First-principles data

PET-MAD-S 1.6 (machine-learned potential) predicts that ordered AlAs0.2Sb0.8 [R3m] (under 1.5 GPa) has a minimum optical phonon frequency ω_min at the Γ point (imaginary modes negative) of 37.41 cm^-1.
r2SCAN gives Ca2PdCu [Fm-3m] a mean atomic volume of 21.8 Å3/atom.
WC predicts that zinc-blende MgSe (-1.5% equibiaxial strain in (110)) has an E_strain of 2.653 meV/atom and a direction-averaged in-plane stress σip (positive for tension) of -1.062 GPa.
AM05 predicts that CdCu [P4/mmm] has a minimum optical phonon frequency ω_min at the Γ point (imaginary modes negative) of 166.8 cm^-1.
LDA gives CdPb3S4 [Pm-3m] a transverse sound velocity vt of the polycrystalline aggregate of 2.150 km s⁻¹ and a θD^el of 249.6 K.
r2SCAN predicts that Co7In [Fm-3m] has a magnetic moment of 1.51 μ_B/atom.
SG4 gives LaAlSi2 [P-3m1] a mean atomic volume of 20.9 Å3/atom. In the lab, it shows a volume of 21.80 Å³/atom (diffraction).
r2SCAN predicts that ordered Mg0.8Zn0.2S [I4/m] (remark: without LO-TO splitting) has a top zone-centre optical mode of 299 cm^-1.
PBEsol gives CuTl3P2Te2 [P-4m2] a minimum optical phonon frequency ω_min at the Γ point (imaginary modes negative) of 31.62 cm^-1.
LDA gives alpha-Cs3Sb2Cl9 [P-3m1] (on the lattice of Cs3As2Cl9) a calculated minimum vertical band gap of 1.729 eV. As measured, unstrained Cs3Sb2Cl9 (orthorhombic beta phase, Pnma) has an optical gap of 2.86 eV (UV-vis absorption).
PET-OMat-S (machine-learned potential) predicts that Mg2ScAg [P4mm] has a GH of 25.23 GPa, a VRH-averaged elastic modulus E of 65.09 GPa, an elastic stiffness constant C11 of 72.76 GPa, an elastic stiffness constant C12 of 44.91 GPa, an elastic stiffness constant C13 of 44.20 GPa and an elastic stiffness constant C33 of 57.75 GPa.
HSE06 predicts that Heusler HfPd2Sn [Fm-3m] (+0.8% biaxial strain in the (001) plane) has a DOS near EF (about ±0.2 eV) of 0.303 states/eV per atom, a ⟨vF⟩ of 6.255 10⁵ m/s, an E_strain of 0.078 meV/atom and a direction-averaged in-plane stress σip (positive for tension) of 0.135 GPa.
r2SCAN predicts that Zn4SSe3 [P3m1] (at 4.5 GPa) has a mean atomic volume of 20.7 Å3/atom.
PET-OMat-S (machine-learned potential) gives Mn2CoZn [P4mm] an elastic stiffness constant C44 of 113.5 GPa and a Poisson's ratio from the Hill-averaged bulk and shear moduli of 0.211.
PET-OMat-S+D3(BJ) (machine-learned potential) gives ordered BeS0.5Se0.5 [P-4m2] (under 4.5 GPa) a minimum optical phonon frequency ω_min at the Γ point (imaginary modes negative) of 178.3 cm^-1.
HSE06 predicts that KCd4Sb3 [P4/mmm] has a mean atomic volume of 31.5 Å3/atom.